DFT results

tetragonal BaSr2Ti3O9 (P4/mmm, no. 123), -1.6% equibiaxial strain in (001) | r2SCAN meta-GGA | strain normal to the (001) plane 1.090 %
rhombohedral ZnZrI6 (R3, no. 146) | DFT-LDA | hole mass (harmonic mean over directions) 0.498 m_e
monoclinic Sn4S5Te3 (Cm, no. 8) | PBE+SOC (remark: doubtful: it includes the strain energy of another functional's geometry) | formation energy -0.2 eV/atom
tetragonal Sr3HfZr2O9 (P4/mmm, no. 123), -1% uniaxial strain parallel to [001] | r2SCAN meta-GGA | volume 14 Å³/atom
hexagonal SiC (P-6m2, no. 187), +1% uniaxial strain parallel to [1-100] | rev-vdW-DF2 | electron effective mass 0.38 m_e [experiment: unstrained SiC (alpha, wurtzite, P63mc): electron mass = 0.6 m_e (300 K)]
tetragonal BaSrHf2O6 (P4/mmm, no. 123), +2% uniaxial strain parallel to [010] | GGA-PBE | electron effective mass 0.48 m_e
orthorhombic CaMgO2 (Imma, no. 74) | rigid-ion Morse (force field) | volume 12 Å³/atom
trigonal TiSnSi2O8 (P3, no. 143), external pressure of 4 GPa | optB88-vdW | hole mass (harmonic mean over directions) 2.518 m_e
PbFe2HfO6 (P4/mmm), at 6 GPa | GGA-PBEsol (remark: doubtful) | magnetic moment 0.3 μB/atom
CsCl-type MgPd, +3% uniaxial strain parallel to [001] | r2SCAN meta-GGA | lowest optical phonon at the zone centre (negative if imaginary) 243.9 cm⁻¹
rhombohedral BiAlSb2Te6 (R3m, no. 160), +2.4% (0001) biaxial strain, out-of-plane dimension fixed | optB88-vdW | energy relative to the unstrained cell 10.57 meV/atom | mean in-plane stress, positive in tension 2.010 GPa
trigonal ZrMoN2 (P-3m1, no. 164) | SevenNet-0 (machine-learned potential) | shear modulus (Hill average) 107.2 GPa | Young's modulus (Hill average) 291.2 GPa | elastic constant C11 440.1 GPa | elastic constant C12 224.7 GPa | elastic constant C13 284.6 GPa | elastic constant C33 732.8 GPa
orthorhombic InGa2AlSb4 (Pmm2, no. 25) | GGA-PBEsol (remark: without LO-TO splitting) | highest zone-center phonon 321 cm-1
W4AlN5 (I4/m), at 3 GPa | SevenNet-l3i5 (machine-learned potential) | volume 10 Å³/atom
trigonal Se (P3221) | GGA-PBE | density 4.470 g/cm³ | mean distance to the nearest neighbour 2.405 Å | lattice constant c 5.052 Å | mean distance from the Se site to its 2 nearest neighbours 2.405 Å [experiment: density = 4.81 g/cm³ (gray (metallic), hexagonal, 293 K), a = 4.364, c = 4.959 Å (metallic, hexagonal A8, 298 K)]
tetragonal Ba2TiNbO6 (P4/mmm, no. 123), -1% equibiaxial strain in (001) | GGA-PBE | lattice constant a 4.035 Å | lattice constant c 8.200 Å | density 6.360 g/cm³ | mean distance to the nearest neighbour 2.183 Å | strain normal to the (001) plane 0.679 %
trigonal WTaN2 (P3m1, no. 156) | GGA-PBE | volume 12 Å³/atom
HfTiZr2S8 (C222) | GFN1-xTB (tight binding) (remark: doubtful) | electron effective mass 4.88 m_e
NiAs-type ZrTe (P63/mmc, no. 194) | GGA-PBEsol | density of states within about 0.2 eV of the Fermi level 0.401 states/eV per atom
SbSBr (Pnma), -1.2% biaxial strain in the (100) plane | PBE+D3(BJ) | lattice constant a 8.271 Å | lattice constant b 3.885 Å | lattice constant c 9.618 Å | density 5.023 g/cm³ | mean distance to the nearest neighbour 2.658 Å | shortest distance from Sb to its first shell of neighbours 2.518 Å [experiment: SbSBr (Pnma): a = 8.178, b = 3.934, c = 9.7 Å (diffraction, on the paper's own axes); unstrained SbSBr (Pnma): density = 4.94 g/cm³ (298 K, X-ray)]
B1 LiCl | GW (G0W0 from PBE) | calculated band gap 8.9 eV [experiment: band gap = 9.4 eV (NaCl structure)]
rhombohedral MgInAlO4 (R3m, no. 160), +1.2% uniaxial strain parallel to [0001] | GGA-PBEsol | mean transverse strain -0.349 %
AlB2N2P (Cm) | HSE06 hybrid DFT | calculated band gap 2.3 eV
rhombohedral CuGaO2 (R3m, no. 160) | WC | volume 12 Å³/atom [experiment: CuGaO2 (R-3m): volume = 11.32 Å³/atom (diffraction)]
hexagonal GaBAs2 (P-6m2, no. 187) | DFT-LDA | volume 22 Å³/atom
rhombohedral Bi2RuAlO6 (R3, no. 146), cell parameters taken from Bi2RuFeO6 | GGA-PBE | magnetic moment 0.1 μB/atom
trigonal WSi3C4 (P3m1, no. 156) | GGA-PBEsol | density of states within about 0.2 eV of the Fermi level 0.299 states/eV per atom
trigonal Mg2GeO4 (P-3m1, no. 164) | r2SCAN meta-GGA | hole mass (harmonic mean over directions) 8.619 m_e | shear modulus (Hill average) 68.44 GPa | Young's modulus (Hill average) 172.4 GPa | elastic constant C11 182.3 GPa | elastic constant C12 75.45 GPa [experiment: Mg2GeO4 (spinel, Fd-3m): shear modulus = 110 GPa (single crystal, 298 K)]
rutile-type NiF2 | CHGNet 0.3.0 (machine-learned potential) (remark: not the ground state) | bulk modulus 73 GPa [experiment: bulk modulus = 120.7 GPa (adiabatic)]
orthorhombic NbMo (Cmmm, no. 65), +1.5% equibiaxial strain in (100) | GGA-PBE | volume 17 Å³/atom
monoclinic SnSi5C4Ge2 (Cm, no. 8), +2.25% (010) biaxial strain, out-of-plane dimension fixed | r2SCAN meta-GGA | density of states within about 0.4 eV of the Fermi level 0.087 states/eV per atom | mean in-plane stress, positive in tension 7.374 GPa
AsTaO4 (Cmmm) | HSE06@PBE | calculated band gap 2.2 eV